Computed values

orthorhombic GdNiO3; DFT-r2SCAN; volume: 11 Å³ per atom
Rb2LiScP2 in Ibam, orthorhombic; HSEsol; volume: 26 Å³ per atom
Pm4Bi2O9 in C2/m, monoclinic; DFT-r2SCAN; volume: 15 Å³ per atom
CoNiSn in P6_3/mmc, hexagonal; DFT-r2SCAN; volume: 14 Å³ per atom [expt.: volume 12.76 Å³/atom (diffraction)]
RbCrCl4 in P4/mmm, tetragonal; r²SCAN+U; volume: 29 Å³ per atom
CaMoF6 in R-3, rhombohedral; r²SCAN+U; volume: 16 Å³ per atom
AcOI in P4/nmm; rev-vdW-DF2; volume: 28 Å³ per atom
Tl2ZnSiSe4 in I-42m, tetragonal; r²SCAN+rVV10; volume: 25 Å³ per atom
ZrVH4 in P4/mmm, tetragonal; DFT-r2SCAN; volume: 8 Å³ per atom
LaCdPO in P4/nmm, tetragonal; DFT-r2SCAN; volume: 20 Å³ per atom
TlPaF6 in P63/mmc; DFT-r2SCAN; volume: 29 Å³ per atom
GdTeCl in Pmmn, orthorhombic; r²SCAN+rVV10; volume: 34 Å³ per atom
LiAg3Ir2O6 in C2/m, monoclinic; DFT-PBE; volume: 13 Å³ per atom [expt.: volume 12.60 Å³/atom (298 K, diffraction)]
Cs3GdI6 in R-3, rhombohedral; DFT-PBE; volume: 62 Å³ per atom
Cs3Pb3Bi in R3c, rhombohedral; DFT-r2SCAN; volume: 52 Å³ per atom
Cr5Te8 in P2/m, monoclinic; DFT-r2SCAN; volume: 27 Å³ per atom
K2Be2MnTe4 in I222; DFT-r2SCAN; volume: 29 Å³ per atom
lithium niobate-type FeTiO3; DFT-r2SCAN; volume: 10 Å³ per atom [expt.: FeTiO3 (R-3): volume 10.53 Å³/atom (diffraction)]
Ba2FeIF6 in P4/mmm; r²SCAN+U; volume: 28 Å³ per atom
Fe2CrO4 in Imma, orthorhombic; r²SCAN+U; volume: 11 Å³ per atom
Ti5Be2B4 in P-4m2, tetragonal; DFT-r2SCAN; volume: 11 Å³ per atom
Zn2Ni3Co2Se7 in C2; DFT-r2SCAN; volume: 21 Å³ per atom
Rh3Zn in Pm-3n, cubic; DFT-r2SCAN; volume: 14 Å³ per atom
MgPt(CN)2 in Amm2, orthorhombic; DFT-r2SCAN; volume: 15 Å³ per atom
SrRu2Si2 in Fddd, orthorhombic; DFT-r2SCAN; volume: 19 Å³ per atom
TiSiO4 in Cmcm, orthorhombic; DFT-r2SCAN; volume: 11 Å³ per atom
Ti7C2O3N2 in R-3m, rhombohedral; DFT-r2SCAN; volume: 10 Å³ per atom
Cs2AuTl in Fm-3m, cubic; DFT-PBE; volume: 46 Å³ per atom
GaNbO4 in C2/m; DFT-PBE; volume: 13 Å³ per atom [expt.: GaNbO4 (C2): volume 12.59 Å³/atom (diffraction)]
CsNiO2 in P-1, triclinic; r²SCAN+U; volume: 22 Å³ per atom
AlMoCl6 in P-1, triclinic; r²SCAN+rVV10; volume: 22 Å³ per atom
LiCrW2O8 in P2, monoclinic; DFT-r2SCAN; volume: 11 Å³ per atom